Simulation summary

r2SCAN+rVV10 gives MoReTe4 (P-6m2, #187) (remark: doubtful) a largest spin moment on one atom of 1.004 μB.
PBE gives α-SrMnO3 (P6_3/mmc, #194) (-4.5% equibiaxial strain in (0001)) (remark: not the ground state) a largest spin moment on one atom of 2.640 μB, an energy relative to the unstrained cell of 46.10 meV/atom and a mean in-plane stress, positive in tension of -14.40 GPa. When unstrained SrMnO3 (cubic perovskite, Pm-3m) is measured, the ordered moment is 2.6 μB (for Mn).
PBE gives Zr3Mn2Si3 (Amm2, #38) a largest spin moment on one atom of 3.110 μB.
PBEsol gives Li3Mn3SbO8 (C2/m, #12) (+1.2% equibiaxial strain in (001)) a largest spin moment on one atom of 4.320 μB, an energy relative to the unstrained cell of 1.378 meV/atom and a mean in-plane stress, positive in tension of 2.091 GPa.
HSE03 gives Ba2RuNbO6 (P4/mmm, #123) (uniaxial ε_[110] = +3%, ε_⊥ = 0) a largest spin moment on one atom of 0.838 μB.
PBE gives CuAlCr4S8 (F-43m, #216) (-0.5% equibiaxial strain in (111)) a largest spin moment on one atom of 2.896 μB, an energy relative to the unstrained cell of 0.537 meV/atom and a mean in-plane stress, positive in tension of -0.874 GPa. In the lab, unstrained CuAlCr4S8 (F-43m) shows an ordered moment of 2.2 μB (for Cr, 2 K, powder neutron diffraction).
r²SCAN predicts that Ba2TiVS6 (P-3m1) (+2% biaxial strain in the (0001) plane, other dimensions held) has a largest spin moment on one atom of 0.575 μB.
r²SCAN gives SrMn3Cr4O12 (Im-3, #204) a largest spin moment on one atom of 3.840 μB.
r²SCAN predicts that CuVOF4 (P21/c) has a largest spin moment on one atom of 0.890 μB.
r²SCAN predicts that Rb2LiFeF6 (R-3m) has a largest spin moment on one atom of 4.290 μB.
r²SCAN predicts that LiSrTiH6 (F-43m, #216) (under uniaxial strain of -3% in the [111] direction) has a largest spin moment on one atom of 0.804 μB.
PBE+D3(BJ) gives VW2NbS8 (Pmm2, #25) (under uniaxial strain of -1% in the [100] direction) (remark: doubtful) a largest spin moment on one atom of 0.772 μB.
PBE+U predicts that Li4Ti3V2O12 (P-3, #147) has a largest spin moment on one atom of 1.000 μB.
LDA predicts that BeMnAsCl (Cm, #8) has a largest spin moment on one atom of 4.170 μB.
PBE+U gives EuRh2Sn4 (Cmcm, #63) a largest spin moment on one atom of 6.730 μB.
PBE predicts that Mg2MnCo (P6_3cm, #185) has a largest spin moment on one atom of 3.320 μB.
r²SCAN predicts that La2FeAlO6 (P4/mmm, #123) (pressure: 5 GPa) (remark: doubtful) has a largest spin moment on one atom of 2.256 μB.
vdW-DF-C09 predicts that TiFeO3 (R3m) has a largest spin moment on one atom of 3.337 μB. Experiment gives TiFeO3 (ilmenite, R-3) an ordered moment of 4 μB (for Fe).
LDA gives CdMnAsCl (P-6m2, #187) a largest spin moment on one atom of 4.801 μB.
optB88-vdW predicts that BaNiSe2 (R-3m, #166) (+1% equibiaxial strain in (0001)) has a largest spin moment on one atom of 1.177 μB.
PBE+U gives Li2Mn3BiO8 (R-3m, #166) a largest spin moment on one atom of 3.900 μB.
mBJ predicts that VO (R-3m, #166) (uniaxial ε_[0001] = +1%, ε_⊥ = 0) has a largest spin moment on one atom of 2.462 μB.
HSE06 predicts that La2ZnVO6 (P4/mmm) has a largest spin moment on one atom of 0.940 μB.
HSE06 predicts that BaSrRu2O6 (Imm2, #44) (-1% equibiaxial strain in (001)) has a largest spin moment on one atom of 1.092 μB.